1. ZnIn2SSe3 in P1, no. 1, Se_S⁰, calculated in a cell of 35 atoms: DD-r2SCANH calculated widest gap near the Fermi level 2.423 eV, calculated gap between filled and empty levels 2.423 eV
2. Cs2CaMnF6 in Fm-3m, O substituting for F, 1 in 18: DD-r2SCANH calculated widest gap near the Fermi level 6.173 eV, calculated gap between filled and empty levels 6.173 eV, net spin moment of the cell 14 μB, largest spin moment on one atom 4.542 μB
3. chalcopyrite copper indium disulfide, Ru_In, 1 out of 8: r2SCAN0 (remark: doubtful: the run may have ended in a false, metastable or unconverged electronic or spin state) calculated widest gap near the Fermi level 0.324 eV, calculated gap between filled and empty levels 0.000 eV [measured: undoped CuInS2 (tetragonal, I-42d): band gap = 1.5 eV (direct)]
4. Lu4Zr3O12 in P-1, Hf substituting for Zr (site 2 of 2), 1 in 6: RS-DDH calculated widest gap near the Fermi level 6.505 eV, calculated gap between filled and empty levels 6.505 eV
5. ScGe2TaO8 in I-4, no. 82, W_Ta, 1 out of 4: HSE06 hybrid DFT calculated widest gap near the Fermi level 2.735 eV, calculated gap between filled and empty levels 2.735 eV, net spin moment of the cell 1 μB, largest spin moment on one atom 0.609 μB
6. HfSe3 (hafnium triselenide) in P2_1/m, no. 11, C_Se (site 1 of 3), 1 out of 24: HSE06+D3(BJ) calculated widest gap near the Fermi level 0.770 eV, calculated gap between filled and empty levels 0.770 eV [measured: undoped HfSe3 (P21/m): band gap = 1.02 eV]
7. Cd3ZnS3Te in Cm, no. 8, Mg_Zn, 1 out of 4: HSE06 hybrid DFT calculated widest gap near the Fermi level 1.275 eV, calculated gap between filled and empty levels 1.275 eV
8. Al2O3 (aluminium oxide) in Pbcn, no. 60, Zn_Al, 1 out of 16: DD-r2SCANH calculated widest gap near the Fermi level 6.675 eV, calculated gap between filled and empty levels 2.013 eV, net spin moment of the cell 1 μB, largest spin moment on one atom 0.371 μB [measured: undoped Al2O3 (α, R-3c): band gap = 8.8 eV (direct)]